Computed values

vanadium dioxide(B) (space group No. 12); hybrid DFT (HSE06); average volume per atom 11.3 Å^3/atom [lab value: volume 11.42 Å³/atom (diffraction)]
Na4SnO3 (space group Cc), (11-1) surface; DFT (r2SCAN) (remark: may be polar); γ_surf 0.57 J/m2
B2 FeCo, double counting: fixed, bands: r2scan, kelvin: 600; r²SCAN+DMFT at 600 K with a fixed double counting; DMFT magnetic-ion character of the band-edge states (lesser of the two edge values, 0 if there is no gap or a broad band defines it) 0.00 %; average long-lived magnetic moment of the Fe atoms from DMFT 2.37 μB
Ga(SH)S (space group No. 33); DFT (r2SCAN); density 2.86 g/cm3; energy above the lowest-energy combination of other phases 8 meV per atom; energy of cohesion 3.33 eV atom⁻¹
Mn4Co3 (space group R-3), (10-11) surface; DFT (r2SCAN); vacuum work function 4.00 eV
V2ZnC MAX phase; DFT (r2SCAN); incompressibility 176 GPa
KMgP (space group P63/mmc); AFQMC on cohesion (against r²SCAN); ΔE_coh (AFQMC − DFT) -0.03 eV atom⁻¹
KCu2S3 (space group No. 63); DFT (r2SCAN); formation energy from the elements -0.56 eV atom⁻¹
YIr2P (space group No. 141); DFT (r2SCAN); formation energy from the elements -1.10 eV atom⁻¹
anticotunnite cesium selenide; hybrid DFT (HSE06); calculated smallest direct gap 2.76 eV
YCoGe2 (space group No. 63); PBEsol+DMFT at 600 K with a fixed double counting, paramagnetic; Eg (DMFT, paramagnetic) 0.0 eV; m*/m_band (DMFT) 1.17; DMFT-calculated electronic heat capacity coefficient per f.u. 5.0 mJ/(mol K²); largest DMFT instantaneous local moment m_inst along the spin quantisation axis 1.35 μB; largest long-lived local moment along one axis in paramagnetic DMFT 0.10 μB
La5Mo4O16 (space group No. 1); r²SCAN+U; net magnetic moment μ 0.12 μB per atom